## rock-salt LaP (space group Fm-3m), Ca substituting for La, 1 in 16
GGA-PBEsol results
remark: doubtful
electronic DOS in a window of about ±0.4 eV centered on the Fermi energy: 0.240 states/eV per atom

## KLiTe (space group P4/nmm), I substituting for Te, under -1% of biaxial strain in the (001) plane, 1 in 8
GGA-PBEsol results
remark: doubtful: it includes the strain energy of another functional's geometry
energy of substitution: 1.16 eV

## CrB, slab model of the (001) surface, around 7 angstroms thick, outermost chromium swapped out for iron
GGA-PBEsol results
electronic DOS in a window of about ±0.2 eV centered on the Fermi energy: 0.689 states/eV per atom
near-E_F spin polarization: -34.14 %
maximum local spin moment: 1.982 μB

## (010)-oriented Ta3CN2 surface (space group Amm2, no. 38), 13.7 Å thick film
GGA-PBEsol results
electronic DOS in a window of about ±0.2 eV centered on the Fermi energy: 0.376 states/eV per atom

## Mo2N (space group P63/mmc), (10-10) surface, 9.9 Å film
GGA-PBE results
calculated VBM–CBM gap: 0.00 eV
lab value: bulk Mo2N (phase not stated): band gap 0 eV (a metal, no gap)

## delta-AuSn (space group P63/mmc)
GGA-PBE results
a: 4.413 Å
cell length c: 5.657 Å
lab value: a = 4.32, c = 5.52 Å (NiAs type)

## filled skutterudite LaFe4P12, Al incorporated on the Fe sublattice (Al_Fe), 12.5% Al-doped
LDA results
remark: doubtful
electronic DOS in a window of about ±0.4 eV centered on the Fermi energy: 0.149 states/eV per atom

## hexagonal BaCoO3, neutral missing O atom (V_O), 30-atom simulation cell
r²SCAN results
electronic DOS in a window of about ±0.4 eV centered on the Fermi energy: 0.294 states/eV per atom
near-E_F spin polarization: -84.47 %
total spin magnetic moment of the cell: 8 μB
maximum local spin moment: 1.828 μB

## Ge2ZrTiO8 (space group P2/m, no. 10)
MACE-MPA-0 (machine-learned potential) results
atomic volume: 10.9 Å^3/atom

## ordered InSe0.5S0.5 (space group P-3m1, no. 164), ultrathin sheet, 4-layer slab
SevenNet-0+D3(BJ) (machine-learned potential) results
cleaving energy: 0.29 J/m^2

## Sn3PbS4 (space group Pm-3m, no. 221)
r²SCAN results
theoretical density: 5.726 g/cc
mean distance to the closest neighbouring atom: 2.927 Å
a: 5.853 Å
average distance from Pb to its 6 nearest neighbors: 2.927 Å
average distance from Sn to its 6 nearest neighbors: 2.927 Å

## hexagonal La2O3 (space group P-3m1, no. 164), N incorporated on the O sublattice (N_O) (6-fold site), 1 in every 18 substituted
PBE+D3 results
calculated widest gap in the density of states around E_F: 2.498 eV
calculated energy gap between occupied and unoccupied states: 0.360 eV
lab value: undoped La2O3 (P-3m1): band gap 5.4 eV (single crystal, optical absorption edge)

## (001)-oriented WGeSi surface (space group Cmcm, no. 63), 11.6 Å thick film
GGA-PBE results
mean distance to the closest neighbouring atom: 2.572 Å
film thickness (nucleus to nucleus): 9.901 Å
shortest interatomic distance: 2.517 Å

## Rb2ZnNiCl6 (space group P-3, no. 147), neutral missing Cl atom (V_Cl), 30-atom simulation cell
r²SCAN results
mean outward relaxation of the nearest neighbours around the defect: 0.175 Å
displacement d_max of the most displaced host atom: 0.281 Å

## ordered Mg0.5Cd0.5Se (space group I-42d, no. 122)
GGA-PBEsol results
ΔE_f: -0.89 eV/atom

## In2Ga2AlP5 (space group R3m), (11-20) surface, 4.0 Å film
r²SCAN results
CBM depth below vacuum: 3.62 eV